Simulation summary

## Sr2ThCu2S5 (C2/m)
r2SCAN meta-GGA results
directional harmonic mean hole mass ⟨1/mh*⟩⁻¹: 0.753 m_0

## CuHg2AlTeS3 (P1)
MACE-MPA-0 (machine-learned potential) results
bulk modulus K: 46 GPa

## TlCu4S3 (P4/mmm)
DFT (PBEsol) results
average DOS within approximately ±0.2 eV of the Fermi level: 0.470 states/eV per atom
Hill-averaged shear modulus GH: 17.98 GPa
isotropic Young's modulus in the Voigt–Reuss–Hill (VRH) scheme: 49.03 GPa
c11: 91.96 GPa
c12: 32.66 GPa
c13: 53.70 GPa

## TiPd5P (P4/mmm)
PBEsol+DMFT results
calculated band-gap energy: 0.00 eV

## PbSi3C3Sn (Pm), (001) in-plane biaxial strain of +2%
DFT-LDA results
average DOS within approximately ±0.2 eV of the Fermi level: 0.267 states/eV per atom
E(ε) − E(0): 7.533 meV/atom
average in-plane normal stress (+ tensile, − compressive): 4.286 GPa

## Sr4P2HBr (R-3m)
r2SCAN meta-GGA results
atomic volume: 29.2 A^3/atom

## Cu3AgCl4 (I-42m), -0.8% biaxial strain in the (001) plane
HSEsol results
calculated band-gap energy: 2.10 eV

## ZnSnAs2 (I-42d), in the unit cell of ZnSnP2
r2SCAN meta-GGA results
mean distance to the closest neighbouring atom: 2.408 angstrom
mean distance d_avg of the 4 nearest atoms from the As site: 2.452 angstrom

## Hg7Se6Te (R3m), in the unit cell of Cd7Se6Te
MACE-MPA-0 (machine-learned potential) results
lowest optical phonon frequency at Γ (imaginary shown as negative): 13.50 cm-1

## TiNbSn2As2 (P4mm)
HISS results
remark: without LO-TO splitting
highest phonon wavenumber at q = 0 (without LO–TO splitting): 303 cm-1

## SiS2 (I4/mcm)
PET-OMat-S (machine-learned potential) results
ΔEf: 0.26 eV/atom
observed: SiS2 (Ibam): formation enthalpy -250 kJ/mol (298 K, thermochemical tables)

## Ti3NbAl4 (C2)
DFT (PBEsol) results
remark: doubtful: the average over energy may be far from the value at the Fermi level itself, and can even change the other way
average DOS within approximately ±0.2 eV of the Fermi level: 0.788 states/eV per atom

## TaNiGe (Pnma)
rSCAN results
remark: doubtful: it includes the strain energy of another functional's geometry
ΔEf: -0.45 eV/atom

## SrCu3O4 (P4/mmm)
optB88-vdW+U results
average DOS within approximately ±0.4 eV of the Fermi level: 0.251 states/eV per atom
DOS spin polarization near EF: 16.73 %
maximum local spin moment: 0.580 μ_B

## Sn7Ge3PbSi (P3m1), under 3 GPa pressure
r2SCAN meta-GGA results
lattice parameter a: 4.369 angstrom
c-axis lattice parameter: 21.44 angstrom
calculated density: 6.016 g/cm3
mean distance to the closest neighbouring atom: 2.633 angstrom
minimum distance from Sn to its nearest neighbors: 2.609 angstrom
first-shell Sn bond distance (max.): 2.794 angstrom

## CaSr4 (R-3m)
PET-OMAD-S (machine-learned potential) results
atomic volume: 48.7 A^3/atom